- Al₄P₂BiSb (P-4m2, No. 115): r²SCAN+rVV10 (remark: doubtful: it includes the strain energy of another functional's geometry) formation energy -0.31 eV per atom
- β-ZrSi, +1.2% strain applied along the [010] axis: r2SCAN meta-GGA V/N 17.8 Å^3/atom; vs measured: unstrained ZrSi (Cmcm): volume 17.49 Å³/atom (diffraction)
- Cu2In2STe3 (C2): r2SCAN meta-GGA mh* (harmonic average over directions) 0.411 m0, maximum zone-centre phonon frequency ω_max of the modelled cell 275.7 cm⁻¹
- Na₂LiRhH₆ (Fm-3m, No. 225): r2SCAN meta-GGA mean electronic dielectric constant ε∞ 3.844, long-wavelength refractive index n∞ averaged over polarisation directions 1.961, refractive index difference ne − no 0.000
- Au₃InSnBi (R3, No. 146): OFR2 V/N 22.8 Å^3/atom
- C15 ZrCo₂, -0.8% strain applied along the [001] axis: TM V/N 13.2 Å^3/atom; vs measured: unstrained ZrCo2 (Fd-3m): volume 13.89 Å³/atom (diffraction)
- Hg4Zn4Se5S3 (P1): PBEsol+U (remark: doubtful: it includes the strain energy of another functional's geometry) mixing energy relative to HgZnS₂ and HgZnSe₂ in the Pna21 structure 1.674 meV per atom
- LaCu₂Si₃ (P6/mmm, No. 191): DFT (PBEsol) (remark: without LO-TO splitting) maximum zone-center phonon frequency (no LO-TO splitting) 366 cm⁻¹
- Ir₇Ga (Fm-3m, No. 225): PET-OMat-S (machine-learned potential) V/N 14.5 Å^3/atom
- BaSe2S (P-421m): HSE06 hybrid DFT calculated Eg 1.93 eV
- HfNb₂VC₄ (P4/mmm, No. 123): DFT (PBEsol) C33 653.8 GPa, C44 178.5 GPa, νH 0.212, polycrystalline longitudinal elastic wave velocity vl 8.065 km s⁻¹, transverse wave speed cT in a polycrystalline solid 4.873 km s⁻¹, Debye temperature from elastic constants 725.3 K
- BaAu₂GaIn (F222, No. 22): r2SCAN meta-GGA V/N 24.8 Å^3/atom
- trigonal Se: DFT-LDA (remark: doubtful: it relaxed to a cell whose proportions differ from the given one's by over 8%) V/N 22.8 Å^3/atom; vs measured: volume 27.26 Å³/atom (diffraction)
- Hf3Te2 (I4/mmm), +3% uniaxial strain along [100]: rVV10 lowest optical phonon frequency at Γ (imaginary shown as negative) 56.45 cm⁻¹
- wurtzite MgTe (P63mc), -1.5% biaxial strain in the (0001) plane: HSE12s lowest optical phonon frequency at Γ (imaginary shown as negative) 40.51 cm⁻¹
- ZrPdAuZn (F-43m): MACE-MPA-0 (machine-learned potential) incompressibility 123 GPa